[VASP (PBEsol with hybrid band edges)] SnS, doped with 10^19 cm⁻³ Li, grown at 450 °C with anion share 1 and 10^−2.5 bar of hydrogen, annealed at 275 °C (remark: hydrogen from H2 or its compound with the anion, whichever gives it the lower chemical potential): log₁₀ of the valence-band hole concentration in cm⁻³ = 19.22, common logarithm of the compensating charge per cubic centimetre = 13.32, log10 concentration at the solubility limit (at./cm³) = 19.88, supersaturation in energy terms = -0.241 eV
[HSE (32% exact exchange)] germanium in +1%-strained Al₄₈N₄₈: formation energy ΔE_f from strain-free parent binaries = -2 meV per cation
[r²SCAN] LaRu₃B₂ (P6/mmm, hexagonal): ρ = 9.46 g/cc, formation energy with respect to competing phases = 50 meV per atom, crystal binding energy relative to isolated atoms = 6.31 eV atom⁻¹, electronic density of states at the Fermi level N(E_F) = 0.62 per eV per atom
[r²SCAN] SiC: 4H-SiC with 2 N and 1 H added, and 3 C removed, in charge state +1, structure 9d64c2: E − E_initial = -2.66 eV
[r²SCAN] Gd₅Ru₂P₅ (I4/mmm, tetragonal): atomic volume = 21.5 Å3/atom
[PBE] NaCl-type lutetium(III) nitride: ΔH_f = -1.76 eV atom⁻¹ [expt.: formation enthalpy = -339 kJ/mol (rock salt)]
[HSE06] Zn₂NBr (Pna2₁, orthorhombic): computed band gap = 3.35 eV [expt.: band gap = 3.28 eV]
[r²SCAN] Al₄CO₄ (aluminium tetraoxycarbide) (Cmc2₁, orthorhombic): computed band gap = 3.91 eV
[PBE] Ba₂Rh (R3̄m, rhombohedral): ρ = 4.88 g/cc, crystal binding energy relative to isolated atoms = 3.34 eV atom⁻¹, electronic density of states at the Fermi level N(E_F) = 0.66 per eV per atom
[r²SCAN] UPt3 (Pm-3m): atomic volume = 17.9 Å3/atom [expt.: UPt3 (P63/mmc): volume = 17.62 Å³/atom (diffraction)]
[HSE06] BaSnPoO6 (P312): computed direct gap E_g^dir = 3.19 eV
[r²SCAN] Ti4CrSn3 (P-31m): ρ = 6.71 g/cc, crystal binding energy relative to isolated atoms = 4.27 eV atom⁻¹, electronic density of states at the Fermi level N(E_F) = 0.616 per eV per atom
[our DFT code (PBEsol)] Si: silicon with 1 F and 2 Si added, structure 3dae2d: E − E_initial = -1.62 eV
[r2SCAN+rVV10] BaUO4 (P21/c): ΔH_f = -3.42 eV atom⁻¹ [expt.: BaUO4 (Pbcm): formation enthalpy = -1997.1 kJ/mol]
[PBEsol] 2H-C (thickness 10 µm, doping 5E15 cm⁻³): energy relative to the constituent binaries = 22.8 meV per atom
[HSE06] Cs₂Cd₂O₃ (C2/m, monoclinic): computed direct gap E_g^dir = 2.35 eV